Calculated properties

monoclinic LaScO3 (P2_1/m) | MACE-MPA-0 (machine-learned potential) | formation enthalpy: -3.64 eV/atom
trigonal InAlN2 (P3m1), C_N (next to 3 Al and 1 In), 1 out of 18 | DFT (PBEsol) | substitution energy E_sub: 3.97 eV
RuIr, thin film exposing the (0001) face, t_film ≈ 9 Å, surface ∥ parent {0001}_hex | DFT (PBEsol) | electronic density of states near the Fermi level (within about 0.2 eV): 0.914 states/eV per atom
cubic Si4GeC3 (P-43m) | DFT (PBEsol) | volume per atom: 12.7 A^3/atom
monoclinic Sc3In2N5 (C2/m), Zn_In, 1 out of 6 | DFT (PBEsol) | substitution energy E_sub: 1.03 eV
monoclinic WMoC(001) (P2_1/c), film thickness 9.1 Å | DFT-LDA | work function Φ: 4.19 eV
zinc-blende AlN(110), film thickness 6.2 Å | LAK | computed smallest direct gap: 3.271 eV [measured: AlN (F-43m): smallest direct gap = 5.93 eV (film, spectroscopic ellipsometry)]
VTaC2, thin film exposing the (11-20) face, ~9 Å thick ({110} of the parent cubic lattice), outermost V replaced by W | DFT (PBEsol) | computed bandgap: 0.00 eV
hexagonal SnC (P6_3mc), tin-site vanadium (site 2 of 2), 6.25% V-doped, under +0.8% (0001) epitaxial strain | r2SCAN meta-GGA | net magnetic moment of the simulation cell (spin only): 1 Bohr magnetons | maximum site-projected spin moment: 0.831 Bohr magnetons
hexagonal HfGa (P-6m2) | DFT (PBE) | formation enthalpy: -0.25 eV/atom
monoclinic TaAsO (P2_1/c) | r2SCAN meta-GGA | formation enthalpy: -1.39 eV/atom
Ti4C3N (Pm-3m), S substituting for C, 1 in 12 | vdW-DF | electronic density of states near the Fermi level (within about 0.4 eV): 0.281 states/eV per atom